Simulation summary

- orthorhombic B₂Ru, biaxially strained by +0.5% in the (100) plane: DFT (r2SCAN) volume per atom 9.0 Å^3/atom [measured: unstrained B2Ru (Pmmn): volume 8.97 Å³/atom (diffraction)]
- ordered Sn₀.₂Si₀.₈C (space group I-4, no. 82): PET-OMAD-S (machine-learned potential) volume per atom 11.3 Å^3/atom
- Al₄AsIn₂N₅ (space group Cm, no. 8): DFT (r2SCAN) volume per atom 13.6 Å^3/atom
- Ca2Co3Au (space group R-3m): DFT (LDA) volume per atom 15.5 Å^3/atom
- LiO₄RbW (space group I-4, no. 82), uniaxially strained by -1.2% along [001]: DFT (r2SCAN) volume per atom 18.5 Å^3/atom
- Ga2CS (space group I-42d), -3.6% biaxial strain in the (100) plane: DFT (PBEsol) (remark: doubtful: two programs disagree under PBEsol) volume per atom 15.0 Å^3/atom
- Co₅Cu₆Pt (space group P-62m, no. 189): MACE-MPA-0 (machine-learned potential) volume per atom 11.9 Å^3/atom
- beta-HgS, uniaxially strained by -0.5% along [001]: DFT (r2SCAN) volume per atom 26.0 Å^3/atom [measured: unstrained HgS (F-43m): volume 25.05 Å³/atom (diffraction)]
- SrTiO3 (space group R-3), +1.5% biaxial strain in the (10-10) plane: rigid-ion Morse (force field) volume per atom 14.0 Å^3/atom [measured: unstrained SrTiO3 (Pm-3m): volume 11.91 Å³/atom (diffraction)]
- InNi₂PdSb (space group P3m1, no. 156), at 10 gigapascals: r²SCAN+rVV10 volume per atom 15.2 Å^3/atom
- ZrTe (space group I41md): r²SCAN+SOC volume per atom 24.3 Å^3/atom [measured: ZrTe (P-6m2): volume 23.68 Å³/atom (diffraction)]
- AsLa₆P₃Se₂ (space group C2, no. 5): PET-OMat-S (machine-learned potential) volume per atom 28.2 Å^3/atom
- Sr4Te3 (space group R-3m), at 2 GPa: r²SCAN+rVV10 volume per atom 38.3 Å^3/atom
- C₂Sr-II (space group C2/c, no. 15): DFT (LDA) volume per atom 18.0 Å^3/atom [measured: volume 19.25 Å³/atom (diffraction)]
- AlBaCu₂ (space group R-3m, no. 166): vdW-DF3-opt2 volume per atom 22.4 Å^3/atom
- AlSbTi (space group P4/nmm, no. 129): DFT (r2SCAN) volume per atom 19.5 Å^3/atom
- Cd3S2Se (space group R3m): DFT (PBEsol) volume per atom 25.8 Å^3/atom
- B2PBi (space group R3m): AM05 volume per atom 16.0 Å^3/atom
- SnTi₃ (space group Pm-3m, no. 221): r²SCAN+SOC volume per atom 17.9 Å^3/atom
- NbPdWZr (space group Immm, no. 71), uniaxially strained by -2% along [010]: DFT (PBEsol) volume per atom 16.8 Å^3/atom
- Al₃GaN₂P₂ (space group Cmm2, no. 35): HISS volume per atom 14.7 Å^3/atom
- MoNb₆Sn (space group Pm-3, no. 200): PET-MAD-S 1.6 (machine-learned potential) volume per atom 18.4 Å^3/atom
- ordered Ge₀.₅Sn₀.₅S (space group C2/m, no. 12): hybrid DFT (HSE06) volume per atom 22.5 Å^3/atom
- In4NP3 (space group Cm): DFT (r2SCAN) volume per atom 22.9 Å^3/atom
- Cr₄Ir₃Rh (space group I4/mmm, no. 139): MS-PBEl volume per atom 12.7 Å^3/atom
- Cu₂S₂SnTe₂Zn (space group Fmm2, no. 42), at 4 gigapascals: rev-vdW-DF2 volume per atom 23.4 Å^3/atom
- ordered Mg₃Si₀.₅Sn₀.₅ (space group Amm2, no. 38): hybrid DFT (HSE06) volume per atom 21.4 Å^3/atom
- ordered Sn₀.₅Ge₀.₅ (space group Pmma, no. 51), at 6 gigapascals: PET-OMat-S (machine-learned potential) volume per atom 27.1 Å^3/atom
- NiS (space group F-43m, no. 216): DFT (LDA) volume per atom 14.9 Å^3/atom [measured: NiS (R3m): volume 13.96 Å³/atom (diffraction)]
- AsBa₃H₃Mg₃P₂ (space group R3, no. 146): MACE-MPA-0 (machine-learned potential) volume per atom 21.6 Å^3/atom
- SnSi13 (space group R3m): DFT (PBEsol) volume per atom 20.9 Å^3/atom
- Ir₇Ti (space group Fm-3m, no. 225), biaxially strained by +1% in the (001) plane: DFT (PBEsol) volume per atom 14.2 Å^3/atom